formula & space group & case & functional & remark & calculated band gap [eV] & experimental value \\
\hline
Sr2Ca2AsPBr2 & I4/mmm & - & DFT (PBEsol) & - & 0.00 & - \\
RuPd4AlI2 & I4/mmm, tetragonal & - & DFT (PBE) & - & 0.00 & - \\
NaSnP(11-20) surface & P6_3mc, hexagonal & 3.8-Å-thick slab & DFT-LDA & - & 0.66 & bulk NaSnP (P63mc): optical gap = 0.95 eV (from a Tauc plot for an indirect gap, at an unstated temperature, by diffuse reflectance) \\
InAlPAs & P3m1 & (11-20) surface, 6.2 Å film & HSE06@PBE & - & 1.61 & - \\
PbCdSe2(100) surface & Pmn2_1, orthorhombic & 6.1-Å-thick slab & HSE06@PBE & - & 1.33 & - \\
SrCO3 & Pnma, orthorhombic & - & PBE0@PBE & - & 7.20 & - \\
TiNi3Al2 & P-3m1, trigonal & - & DFT (PBEsol) & - & 0.00 & - \\
ScAg2(001) surface & I4/mmm, tetragonal & 13.5-Å-thick slab & optB88-vdW & - & 0.00 & - \\
CuAs2 & Pnnm & (100) surface, 9.5 Å film & PW91 & - & 0.00 & - \\
wurtzite InSb(10-10) surface & P6_3mc, hexagonal & 12.1-Å-thick slab & LAK & - & 0.82 & bulk InSb (ZnS type, F-43m): band gap = 0.17 eV (298 K) \\
MgSnN2(11-20) surface & P-6m2, hexagonal & 3.7-Å-thick slab & DFT-LDA & - & 0.28 & bulk MgSnN2 (alloy, Fm-3m): band gap = 2.3 eV \\
rhombohedral In2O3(10-11) surface & - & 6.9-Å-thick slab & DFT (PBE) & - & 1.62 & bulk In2O3 (corundum type, R-3c): band gap = 3.0 eV (approximate) \\
Cs3Bi2AsF18 & P-3, trigonal & - & HSE06@PBE & - & 5.20 & - \\
arsenopyrite (FeAsS) & - & (010) face, 5.6-Å-thick slab & HSE06 hybrid DFT & doubtful & 0.93 & bulk FeAsS (P21/c): band gap = 0.78 eV \\
hexagonal diamond Sn(0001) surface & P6_3/mmc, hexagonal & 7.6-Å-thick slab passivated with hydrogen & DFT (PBEsol) & - & 0.15 & bulk Sn (Fd-3m): band gap = 0 eV (at an unstated temperature) \\
CoCu(11-20) surface & P-6m2, hexagonal & 7.4-Å-thick slab & RPBE & - & 0.00 & - \\
Au & - & thin film exposing the (311) face, approximately 9 Å thick, with Pt on the outermost Au sites & DFT (PBE) & - & 0.00 & - \\
Pt2Mo-type MoNi2(110) surface & Immm, orthorhombic & 4.2-Å-thick slab & DFT (PBE) & - & 0.00 & - \\
LaAgOS & P4/nmm & (100) surface, 8.1 Å film & HSE06@PBE & - & 2.28 & - \\
CoAgAl & I4mm, tetragonal & - & DFT (PBE) & - & 0.00 & - \\
zincblende AlAs(110) surface & F-43m, cubic & 4.1-Å-thick slab & HSE06@PBE & - & 2.66 & bulk AlAs (zincblende, F-43m): band gap = 2.15 eV (298 K) \\
ZrO2 & - & thin film exposing the (001) face, approximately 8 Å thick, with S on the outermost O sites & HSE06 hybrid DFT & - & 2.45 & - \\
Hf3As2S3 & P-62m, hexagonal & - & revPBE & - & 0.00 & - \\
Nb2WMo2 & R-3m, rhombohedral & - & DFT-LDA & - & 0.00 & - \\